{"formula": "ZrTe (zirconium monotelluride)", "sg": "P4/nmm", "xc": "r2SCAN", "density of states within about 0.4 eV of the Fermi level [states/eV per atom]": 0.563, "highest zone-centre vibration of the computed cell [cm⁻¹]": 198.3}
{"formula": "ScTiZr₆Cu₄", "sg": "I4mm", "case": "under biaxial strain of +2.4% in the (001) plane", "xc": "r²SCAN+SOC", "density of states within about 0.4 eV of the Fermi level [states/eV per atom]": 0.764}
{"formula": "In₅GaS₈", "sg": "I4̄", "case": "pressure: 6 GPa", "xc": "r²SCAN+SOC", "density of states within about 0.4 eV of the Fermi level [states/eV per atom]": 0.181}
{"formula": "Sn₄Se₃S₃", "sg": "P2/m", "xc": "LDA", "density of states within about 0.4 eV of the Fermi level [states/eV per atom]": 0.372, "highest zone-centre vibration of the computed cell [cm⁻¹]": 259.9}
{"formula": "LaYSb", "sg": "P4/nmm", "xc": "LDA", "density of states within about 0.4 eV of the Fermi level [states/eV per atom]": 1.191}
{"formula": "LaZnIn₂", "sg": "C2/m", "xc": "r²SCAN+D3(BJ)-ATM+SOC", "density of states within about 0.4 eV of the Fermi level [states/eV per atom]": 0.454}
{"formula": "MgInGa₄O₈", "sg": "F4̄3m", "xc": "HSE06", "density of states within about 0.4 eV of the Fermi level [states/eV per atom]": 0.082}
{"formula": "HfTiTa₂Ge₂", "sg": "P4mm", "xc": "HISS", "density of states within about 0.4 eV of the Fermi level [states/eV per atom]": 0.347, "energy of mixing from HfTaGe and TiTaGe in the P4/nmm structure [meV/atom]": 10.93}
{"formula": "Mg₂ZnCdIn₂", "sg": "P4̄m2", "xc": "HSE12s", "density of states within about 0.4 eV of the Fermi level [states/eV per atom]": 0.322}
{"formula": "ZnTa₃B₈", "sg": "P6/mmm", "xc": "PBEsol", "density of states within about 0.4 eV of the Fermi level [states/eV per atom]": 0.237}
{"formula": "Hf₂TiZr₆Ag₃", "sg": "Cmmm", "case": "under biaxial strain of -1.5% in the (001) plane", "xc": "WC", "density of states within about 0.4 eV of the Fermi level [states/eV per atom]": 0.884}
{"formula": "Fe₃Se₄ (triiron tetraselenide)", "sg": "Fd3̄m", "case": "pressure: 5 GPa", "xc": "PBEsol", "remark": "doubtful", "density of states within about 0.4 eV of the Fermi level [states/eV per atom]": 1.017, "spin polarisation near the Fermi level [%]": -31.25, "largest spin moment on one atom [μB]": 1.526, "measured": "Fe3Se4 (monoclinic Cr3S4 type, C2/m) at ambient pressure: ordered moment = 2.89 μB (powder, for Fe, 4.2 K, neutron diffraction)"}
{"formula": "Tm2In", "sg": "P63/mmc", "xc": "HSE06", "density of states within about 0.4 eV of the Fermi level [states/eV per atom]": 0.502, "spin polarisation near the Fermi level [%]": -48.65, "largest spin moment on one atom [μB]": 1.980}
{"formula": "Ti₆Nb₄CoPd", "sg": "I4/mmm", "case": "+1.5% (110) biaxial strain, out-of-plane dimension fixed", "xc": "HSE06", "density of states within about 0.4 eV of the Fermi level [states/eV per atom]": 1.049, "energy relative to the unstrained cell [meV/atom]": 5.599, "mean in-plane stress, positive in tension [GPa]": 3.493}
{"formula": "InGa2AlP2N2", "sg": "Pmm2", "xc": "mTASK", "density of states within about 0.4 eV of the Fermi level [states/eV per atom]": 0.051}
{"formula": "HfZr₂N₃", "sg": "P6̄m2", "case": "cell parameters taken from HfNb₂N₃", "xc": "HSE06", "density of states within about 0.4 eV of the Fermi level [states/eV per atom]": 0.245}
{"formula": "CoNi₂Cu₃Sn₆", "sg": "R3̄", "xc": "rVV10", "density of states within about 0.4 eV of the Fermi level [states/eV per atom]": 0.512}
{"formula": "NiSn₂", "sg": "Fm3̄m", "xc": "PBEsol", "remark": "doubtful: the k-mesh, or the interpolation on it, may be too coarse", "density of states within about 0.4 eV of the Fermi level [states/eV per atom]": 0.443}
{"formula": "ZnSnSb₂ (zinc tin antimonide)", "sg": "Cm", "xc": "PBEsol", "remark": "doubtful: it relaxed to a cell whose proportions differ from the given one's by over 8%", "density of states within about 0.4 eV of the Fermi level [states/eV per atom]": 0.155}
{"formula": "Ti₃AlN", "sg": "P4/mbm", "case": "cell parameters taken from Ti₃GaN", "xc": "HSE06", "density of states within about 0.4 eV of the Fermi level [states/eV per atom]": 0.536}
{"formula": "Pt₃Ge₂", "sg": "Cmcm", "xc": "HSE06", "density of states within about 0.4 eV of the Fermi level [states/eV per atom]": 0.301}
{"formula": "cubic dizirconium carbide", "xc": "HSE06", "density of states within about 0.4 eV of the Fermi level [states/eV per atom]": 0.292}
{"formula": "CoV", "sg": "P4/mmm", "xc": "AM05", "density of states within about 0.4 eV of the Fermi level [states/eV per atom]": 1.212}
{"formula": "Pt₃Cu", "sg": "P4/mmm", "xc": "r2SCAN", "density of states within about 0.4 eV of the Fermi level [states/eV per atom]": 1.170}
{"formula": "LaMnCoGe2", "sg": "I-4m2", "xc": "MS-PBEl", "density of states within about 0.4 eV of the Fermi level [states/eV per atom]": 0.682, "spin polarisation near the Fermi level [%]": -17.93, "largest spin moment on one atom [μB]": 3.577}
{"formula": "Sn₅Ge₄C₃", "sg": "Cm", "xc": "LDA", "remark": "doubtful", "density of states within about 0.4 eV of the Fermi level [states/eV per atom]": 0.281}
{"formula": "Zr₈LiPdAg₂", "sg": "I4/mmm", "case": "under +4.5% shear between [100] and [001]", "xc": "PBEsol", "density of states within about 0.4 eV of the Fermi level [states/eV per atom]": 0.755, "energy relative to the unstrained cell [meV/atom]": 8.125, "shear stress [GPa]": 2.888}
{"formula": "LaCuIn₃", "sg": "Fmm2", "xc": "r2SCAN", "density of states within about 0.4 eV of the Fermi level [states/eV per atom]": 0.320}
{"formula": "RhCo₄", "sg": "I4/m", "xc": "PBEsol+SOC", "density of states within about 0.4 eV of the Fermi level [states/eV per atom]": 1.318, "largest spin moment on one atom [μB]": 1.730, "largest orbital moment on one atom, in size [μB]": 0.080}
{"formula": "In₄B₃Sb₃As₄", "sg": "R3m", "xc": "r2SCAN", "density of states within about 0.4 eV of the Fermi level [states/eV per atom]": 0.228}
{"formula": "Zr₃CuAu₅Al₃", "sg": "Imm2", "xc": "r2SCAN", "density of states within about 0.4 eV of the Fermi level [states/eV per atom]": 0.285}
{"formula": "SnGe₇C₄", "sg": "P3m1", "case": "-0.5% [112̄0] uniaxial strain", "xc": "MS-B86bl", "density of states within about 0.4 eV of the Fermi level [states/eV per atom]": 0.145}